Calculated properties

Within LDA, YCrPd6 (P4/mmm) (remark: not the ground state) is found to have a mean atomic volume of 14.9 Å3/atom.

Within r²SCAN, intermetallic Ta4VMn5 (P4/mmm, #123) is found to have a lattice parameter along the a axis of 3.012 Å, a c-axis length of 15.04 Å, a mass per unit volume of 12.77 g/cm^3, an average nearest-neighbor distance of 2.600 Å, a shortest bond length from Ta to its first coordination sphere of 2.622 Å and a maximum distance from Ta to its first-shell neighbors of 3.060 Å.

Within PBEsol, CoB (I41/amd) is found to have a formation energy from the elements of -0.43 eV atom⁻¹.

Within rVV10, C13H12N2O2 (P-1, #2) (at 3 GPa) is found to have a maximum distance from H to its first-shell neighbors of 1.096 Å and a volumetric strain of -13.59 %.

SnGeSSe3 (P21/m, #11) was studied in HSE06+D3, where its lattice parameter along the a axis equals 6.301 Å, its length of lattice vector b equals 3.658 Å, its c-axis length equals 12.63 Å, its mass per unit volume equals 5.252 g/cm^3, its average nearest-neighbor distance equals 2.528 Å and its β (conventional cell) equals 90.11 degrees.

SnReF6 (R-3) was studied in HSE06, where its harmonic average of the effective mass of holes over crystal directions equals 2.477 m_0 and its maximum spin magnetic moment on a single atom equals 2.698 μ_B.

intermetallic IrPd2 (I4/mmm, #139) (at 4 GPa) was studied in PET-MAD-S 1.6 (machine-learned potential), where its mean atomic volume equals 14.3 Å3/atom.

Within HSE06, Pt3Ni3GeSi5 (P4mm, #99) is found to have a calculated band gap of 0.00 eV.

Within HSE06+D3(BJ), C34H20F4O2 (P-1, #2) (at 3 GPa) (remark: doubtful) is found to have an electron band mass of 2.20 m_0.

intermetallic Ni3Au4 (I4/mmm, #139) (+2.4% uniaxial strain along [100]) was studied in r²SCAN, where its net spin moment equals 0.17 Bohr magnetons per atom.

C40 chromium disilicide (+2% uniaxial strain along [11-20], other dimensions held) was studied in r2SCAN50, where its calculated band gap equals 3.92 eV. Measurements on unstrained CrSi2 (C40, P6222) find a band gap of 0.35 eV (thermal gap, resistivity and Hall effect).

Within HSE06, the potassium manganese hydride KMn2H7 (Cmmm, #65) is found to have a formation energy from the elements of -0.01 eV atom⁻¹.

Within r²SCAN, the strontium scandium titanium oxide Sr3Sc2TiO9 (P-3m1, #164) is found to have a mass per unit volume of 4.555 g/cm^3, an average nearest-neighbor distance of 2.157 Å, a lattice parameter along the a axis of 5.715 Å, a c-axis length of 7.018 Å and an average nearest-neighbor distance at the 6-coordinate Ti site of 1.943 Å.

C14H12Br4 (P-1) was studied in r2SCAN+D3(BJ), where its mean atomic volume equals 12.2 Å3/atom. Measurements on it find a volume of 12.28 Å³/atom (100 K, diffraction).

Within r²SCAN, Mg2GeSn3O6 (Cm, #8) is found to have a harmonic average of the effective mass of holes over crystal directions of 1.401 m_0.

ZnIr2Ge (Fm-3m) was studied in WC, where its mean atomic volume equals 13.8 Å3/atom.

BiSb3S3 (R-3m, #166) was studied in optB88-vdW (remark: doubtful: it includes the strain energy of another functional's geometry), where its formation energy from the elements equals -0.30 eV atom⁻¹.

Within r²SCAN, Tl3SeO4F (I4/mcm, #140) (remark: doubtful: two programs disagree under PBEsol) is found to have an electron band mass of 0.52 m_0.

Zr3S2Se2Te2 (P3m1, #156) (P3m1 order with 26% unlike pairs) was studied in r2SCAN+D3(BJ) (remark: doubtful: a label or description may not fit the structure that was computed), where its energy difference ΔE with respect to the P3m1 arrangement having 16% dissimilar-atom pairs equals -22.68 meV per atom.

rutile VO2 (P42/mnm) was studied in r2SCAN+rVV10, where its net spin moment equals 0.33 Bohr magnetons per atom.

the scandium yttrium gallium nitride ScY2GaN4 (Cmmm, #65) was studied in SevenNet-l3i5 (machine-learned potential), where its lowest zone-center optical phonon frequency (negative if imaginary) equals -113.2 1/cm.

Mg4Sc5Ni (P4/mmm) (+2% uniaxial strain along [001]) was studied in vdW-DF-C09, where its calculated band gap equals 0.00 eV.

Within PET-OMAD-S (machine-learned potential), intermetallic MgAu5Ag2 (I4/mmm, #139) (+0.75% biaxial strain in the (100) plane) is found to have an elastic strain energy of 0.728 meV per atom and an average of the two in-plane principal stresses (tension taken as positive) of 0.916 GPa.

Within PBEsol, Ba3In2O6 (I4/mmm) is found to have a harmonic average of the effective mass of holes over crystal directions of 0.937 m_0.

C4H6N2S2Sn (Pmmn) (at 1 GPa) was studied in r2SCAN+D3(BJ), where its mean atomic volume equals 12.7 Å3/atom. In experiments on C4H6N2S2Sn (Pmmn) at ambient pressure, the volume is 13.92 Å³/atom (174 K, diffraction).

Within WC, the lithium calcium silver antimonide Li2CaAg2Sb2 (R-3m, #166) (on the lattice of Li2CaAg2As2) is found to have a DOS near EF (about ±0.2 eV) of 0.157 states/eV per atom.

InGa5BP7 (R3m, #160) was studied in PET-OMAD-S (machine-learned potential) (remark: without LO-TO splitting), where its maximum zone-center phonon frequency (no LO-TO splitting) equals 708 1/cm.

Within HSE06, Ba2ScFeO6 (P4/mmm) (spins up-up-down) is found to have a maximum spin magnetic moment on a single atom of 3.181 μ_B.

YAlB2O6 (R-3, #148) was studied in PBEsol, where its formation energy from the elements equals -3.00 eV atom⁻¹.

the cadmium gallium bismuth selenide CdGa4Bi4Se (R3m, #160) (at 6 GPa) was studied in PET-OMat-S (machine-learned potential), where its mean atomic volume equals 29.2 Å3/atom.

the niobium tungsten nickel germanide NbW3Ni4Ge4 (Pm, #6) was studied in optB88-vdW, where its DOS near EF (about ±0.4 eV) equals 0.480 states/eV per atom.

Within WC, Sc2Al (P63/mmc) (+1% biaxial strain in the (10-10) plane) is found to have a DOS near EF (about ±0.2 eV) of 1.343 states/eV per atom.